Compound  Symmetry  System  Functional  Cell volume per atom [Å³/atom]  observed
MoN  P63/mmc  under uniaxial strain of +0.8% in the [1-100] direction  PET-OMat-S (machine-learned potential)  10.1  unstrained MoN (P63mc): volume = 10.01 Å³/atom (diffraction)
HgMoO4  I41/a  -  rVV10  13.5  HgMoO4 (C2/c): volume = 13.58 Å³/atom (diffraction)